Simulation summary

We ran SevenNet-l3i5 (machine-learned potential) on indium phosphate (InPO$_4$) (Cmmm) and found that its formation energy per atom is -1.52 eV atom⁻¹.
We ran AM05 on Ti$_4$InMgC$_2$ (P$\bar{6}$m2) (remark: doubtful: it includes the strain energy of another functional's geometry) and found that its formation energy per atom is -0.63 eV atom⁻¹.
We ran MACE-MPA-0+D3(BJ) (machine-learned potential) on Lu$_2$BiSbO$_6$ (R3) and found that its formation energy per atom is -2.67 eV atom⁻¹.
When TiNbZr$_4$Zn$_6$ (I4/mmm) is calculated with rev-vdW-DF2 (remark: doubtful: it includes the strain energy of another functional's geometry), the formation energy per atom is -0.20 eV atom⁻¹.
We ran PET-OMat-S (machine-learned potential) on Cu2Ga2SeTe3 (C2) and found that its formation energy per atom is -0.32 eV atom⁻¹.
We ran HSE06 on SrTi2C2 (I4/mmm) and found that its formation energy per atom is -0.29 eV atom⁻¹.
When LaGa$_2$Al$_4$ (Cmmm) is calculated with TM, the formation energy per atom is -0.31 eV atom⁻¹.
We ran LDA on CGa$_4$Cl$_6$O (R3m) (remark: doubtful: it includes the strain energy of another functional's geometry) and found that its formation energy per atom is -0.84 eV atom⁻¹.
We ran HSE06 on Ru$_2$GaGe (Fm$\bar{3}$m) and found that its formation energy per atom is -0.47 eV atom⁻¹.
We ran GGA-PBEsol on Zn$_2$CoSn (P6$_3$/mmc) and found that its formation energy per atom is -0.02 eV atom⁻¹.
When Hf$_3$Au (Pm$\bar{3}$n) is calculated with rMS-RPBEl, the formation energy per atom is -0.36 eV atom⁻¹.
We ran r²SCAN on Ni3S2 (R32) and found that its formation energy per atom is -0.45 eV atom⁻¹. As measured, Ni3S2 (R32) has a formation enthalpy of -216 kJ/mol (298.15 K, high-temperature oxide-melt solution calorimetry).
When YAlSn (P$\bar{6}$m2) is calculated with RPA@r²SCAN, the formation energy per atom is -0.52 eV atom⁻¹.
When Ba$_2$Ga$_4$SeS$_3$Te$_4$ (Pm) is calculated with GGA-PBEsol, the formation energy per atom is -0.95 eV atom⁻¹.
We ran r²SCAN on Zr2SnC MAX phase (P63/mmc) and found that its formation energy per atom is -0.92 eV atom⁻¹.
When CuHg2InTe4 (I-42m) is calculated with LDA, the formation energy per atom is -0.17 eV atom⁻¹.
When KLuPo$_2$ (P6$_3$/mmc) is calculated with GGA-PBEsol, the formation energy per atom is -1.03 eV atom⁻¹.
When α-PbO2-type germanium dioxide is calculated with RPA@r²SCAN, the formation energy per atom is -1.84 eV atom⁻¹. When GeO2 (phase not stated) is measured, the formation enthalpy is -536.8 kJ/mol (298 K).
We ran vdW-DF3-opt2 on LaAuCdSb2 (P3m1) and found that its formation energy per atom is -0.58 eV atom⁻¹.
When silicon carbide (SiC) (P$\bar{4}$m2) is calculated with SCAN (remark: doubtful: it includes the strain energy of another functional's geometry), the formation energy per atom is 0.57 eV atom⁻¹. Measurements on SiC (cubic, beta, F-43m) find a formation enthalpy of -65.3 kJ/mol (298.15 K).
We ran r²SCAN on Nb$_3$VPt$_6$Zn$_2$ (I4mm) and found that its formation energy per atom is -0.68 eV atom⁻¹.
We ran HSE06+D3(BJ) on HfSnO$_4$ (C2/m) and found that its formation energy per atom is -2.40 eV atom⁻¹.
When InGa2Al2As5 (Cm) is calculated with GGA-PBEsol, the formation energy per atom is -0.33 eV atom⁻¹.
We ran optB88-vdW on Pb$_3$Si$_5$ (R3m) (remark: doubtful: it includes the strain energy of another functional's geometry) and found that its formation energy per atom is 0.44 eV atom⁻¹.
When Zr$_5$Ru$_3$ (P4/mmm) is calculated with HSE06, the formation energy per atom is -0.63 eV atom⁻¹.
When ZrAl$_2$Si$_2$ (P$\bar{3}$m1) is calculated with RPA@r²SCAN, the formation energy per atom is -0.23 eV atom⁻¹.
We ran LDA on Al3Co4Si4 (I-43m) (remark: doubtful: it includes the strain energy of another functional's geometry) and found that its formation energy per atom is -0.24 eV atom⁻¹.
When AuInSTe (Cc) is calculated with r²SCAN+SOC, the formation energy per atom is -0.39 eV atom⁻¹.
When Sr2TiRuO6 (I4/m) is calculated with LDA (remark: doubtful: it includes the strain energy of another functional's geometry), the formation energy per atom is -2.91 eV atom⁻¹.
When MgNbPt2 (P4/mmm) is calculated with HSE06, the formation energy per atom is -0.87 eV atom⁻¹.
We ran MACE-MPA-0 (machine-learned potential) on Pd$_4$Mo (R$\bar{3}$m) and found that its formation energy per atom is 0.04 eV atom⁻¹.
When Heusler MnCo2Sb (Fm-3m) is calculated with PET-OMat-S (machine-learned potential), the formation energy per atom is -0.09 eV atom⁻¹.